First-principles data

HSE06 predicts that a Br substitutional on I (Br<sub>I</sub>) in orthorhombic Sr<sub>2</sub>OI<sub>2</sub> [Ibam, no. 72] (1 in 12) has a substitution energy of -0.5 eV.
DD-RSH-CAM predicts that a Ge substitutional on O (Ge<sub>O</sub>) (next to 2 Sn) in Sn<sub>2</sub>La<sub>2</sub>O<sub>7</sub> pyrochlore (1 in 28) (remark: doubtful) has a theoretical maximum bandgap in the neighbourhood of the Fermi energy of 2.441 eV. Measurements on undoped Sn2La2O7 (pyrochlore, Fd-3m) find a band gap of 4.5 eV.
BEEF-vdW predicts that the (100) surface of TiVO4 [Pmma] (7.6 Å film) has a workfunction of 5.2 eV.
r²SCAN predicts that La substituting for Y in Y2RuNi [P4/mmm] (1 in 16) has a cell length a of 3.407 Å, a lattice parameter c of 6.727 Å, a doped-site bond distance d<sub>avg</sub>, averaged over the 8 nearest neighbours of 2.966 Å and a relative change in volume per atom of 0.860 %.
r²SCAN gives the (110) surface of CoPt4Ni [P4/mmm] (7.7 Å film) a density of states within about 0.2 eV of the Fermi energy of 0.967 states/eV per atom, a spin polarization around the Fermi energy of -42.94 % and a maximum site-projected spin moment of 2.305 Bohr magnetons.
HSE06 predicts that a (10-10)-oriented film of RhAgRb<sub>2</sub>Cl<sub>6</sub> (about 12 Å thick (on the ordered crystal's own axes)) has an electron affinity (EA) of 2.9 eV.
EAM (force field) predicts that triclinic NiAlMo<sub>8</sub>W<sub>2</sub> [P-1, no. 2] has a shear sound speed (polycrystalline) of 3.072 km s⁻¹ and a θ<sub>D</sub> from the mean sound velocity of 408.9 K.
HSE12s predicts that a Cd substitutional on Pd (Cd<sub>Pd</sub>) (site 3 of 3) in orthorhombic Pd<sub>5</sub>PtGeSi<sub>2</sub> [Amm2, no. 38] (1 in 20) has a density of states within about 0.4 eV of the Fermi energy of 0.153 states/eV per atom.
N12 predicts that tetragonal Au<sub>18</sub>Mn<sub>2</sub>Ta<sub>3</sub>Hf [I4mm, no. 107] (remark: doubtful: it includes the strain energy of another functional's geometry) has an E<sub>mix</sub> (ref. Hf<sub>2</sub>MnAu<sub>9</sub> and Ta<sub>2</sub>MnAu<sub>9</sub>, both P4/mmm) of -0.337 meV/atom.
r2SCAN+SOC gives monoclinic Rh<sub>3</sub>GeBi<sub>2</sub> [Cm, no. 8] a density of states within about 0.4 eV of the Fermi energy of 0.505 states/eV per atom.
SevenNet-0 (machine-learned potential) gives trigonal RbGeSbBr<sub>6</sub> [P312, no. 149] an E<sub>f</sub> of -1.0 eV/atom.
MACE-MPA-0 (machine-learned potential) gives B2 GaRh [Pm-3m, no. 221] an E<sub>f</sub> of -0.7 eV/atom. In the lab, it shows a formation enthalpy of -146.4 kJ/mol, or -0.7587 eV/atom (powder, high-temperature direct synthesis calorimetry).
HSE06 predicts that a Mg substitutional on Al (Mg<sub>Al</sub>) in B2 AlIr [Pm-3m, no. 221] (1 in 16) has a substitution energy of 0.2 eV.
r2SCAN+D3(BJ) gives a neutral vacant C site (Va<sub>C</sub>) (5-fold site) in orthorhombic NaCsC<sub>2</sub> [Pbcm, no. 57] (32-atom cell) (remark: doubtful: a label or description may not fit the structure that was computed) a net spin magnetic moment per cell of 2 Bohr magnetons.
r²SCAN gives a neutral vacant Y site (Va<sub>Y</sub>) (site 1 of 2) in trigonal InSc<sub>2</sub>Y<sub>3</sub>N<sub>6</sub> [P-3m1, no. 164] (48-atom cell, from the pure elements) an E<sub>form</sub> of 9.4 eV.
LDA predicts that rhombohedral Rh<sub>8</sub>La<sub>3</sub>Sr [R3m, no. 160] has a density of states within about 0.4 eV of the Fermi energy of 0.857 states/eV per atom.
TPSS gives monoclinic IrSb<sub>2</sub>(0 1 0) [P2<sub>1</sub>/c, no. 14] (13.1 Å film) (remark: doubtful: it includes the strain energy of another functional's geometry) a γ<sub>surf</sub> of 1.2 J m-2.
HSE06 gives a neutral vacant F site (Va<sub>F</sub>) in trigonal PdLiRbF<sub>6</sub> [P312, no. 149] (27-atom cell) an avg. 1NN radial relaxation around the defect (+ outward, − inward) of 0.170 Å and a max. displacement of host atoms of 0.342 Å.
r²SCAN predicts that hexagonal Al<sub>3</sub>Cu<sub>3</sub>Ni<sub>2</sub> [P-62m, no. 189] has an E<sub>f</sub> of -0.4 eV/atom.
HSE06 gives a neutral Al vacancy (site 2 of 4) in AgAl7 [R-3m] (32-atom cell) a density of states within about 0.4 eV of the Fermi energy of 0.330 states/eV per atom.
PET-MAD-S 1.6 (machine-learned potential) predicts that tetragonal Al<sub>5</sub>Rh<sub>4</sub>Nb [P4/mmm, no. 123] (remark: without LO-TO splitting) has a highest-frequency Γ mode without LO–TO splitting of 399 cm^-1.
HSE06 predicts that a S substitutional on F (S<sub>F</sub>) (site 2 of 3) in triclinic Pd<sub>2</sub>F<sub>5</sub> [P-1, no. 2] (1 in 20) has a density of states within about 0.4 eV of the Fermi energy of 0.281 states/eV per atom.
r²SCAN gives a neutral vacant Ga site (Va<sub>Ga</sub>) in cubic GaTa<sub>6</sub>Sb [Pm-3, no. 200] (32-atom cell) a density of states within about 0.4 eV of the Fermi energy of 0.954 states/eV per atom.
HSE06 gives orthorhombic CdRb<sub>2</sub>FCl<sub>3</sub>(1 0 0) [Immm, no. 71] (11.1 Å film) a theoretical band gap of 4.6 eV.